First-principles data

TiCoAl2 [R-3m]; hybrid DFT (HSE06); magnetization M 0.61 μ_B/atom
chalcopyrite AgAlS2 [I-42d], Na_Al center, 10% Na; RS-DDH (remark: doubtful: the k-mesh, or the interpolation on it, may be too coarse); calculated widest DOS gap near the Fermi level EF 2.769 eV; calculated gap between the highest occupied and lowest unoccupied levels 0.325 eV; vs lab value: undoped AgAlS2 (I-42d): band gap = 3.13 eV (single crystal, room-temperature gap)
HgZn3S3Te [P3m1], Se_S center (next to 3 Hg and 1 Zn), 1 in 12; PET-OMat-S (machine-learned potential); energy of substitution 0.10 eV
V6CrRu5 [Immm]; DFT (r2SCAN); E_f -0.29 eV/atom
MgHfNiZn [F-43m]; DFT-LDA (remark: doubtful: it includes the strain energy of another functional's geometry); E_f -0.27 eV/atom
FeB-type TiSi [Pnma], (110) surface, 4.7 Å film; DFT (r2SCAN); work function Φ 4.42 eV
Ru4Zn2GaGe [P4/mmm], neutral Ru_Ge center, 32-atom cell; vdW-DF-C09; D(E) averaged from about 0.4 eV below to about 0.4 eV above EF 1.074 states/eV per atom
Au2CuAg3In8 [P1]; MACE-MPA-0 (machine-learned potential); E_f -0.09 eV/atom
Co7Ni2Cu [P3m1]; AM05; D(E) averaged from about 0.4 eV below to about 0.4 eV above EF 0.979 states/eV per atom; degree of spin polarisation around EF -62.32 %; maximum spin magnetic moment on a single atom 1.645 μ_B
PbCdI4 [C2/m], sheet, 1 layer; HSE06+D3; calculated bandgap 3.19 eV
(11-20) ZnReF6 surface [R-3], 7.8 Å film; DFT (r2SCAN); magnetization M 0.38 μ_B/atom
Rh4Sn3Sb [Pm], neutral B_i center, 32-atom cell; DFT (r2SCAN); largest displacement of a host atom 0.311 Å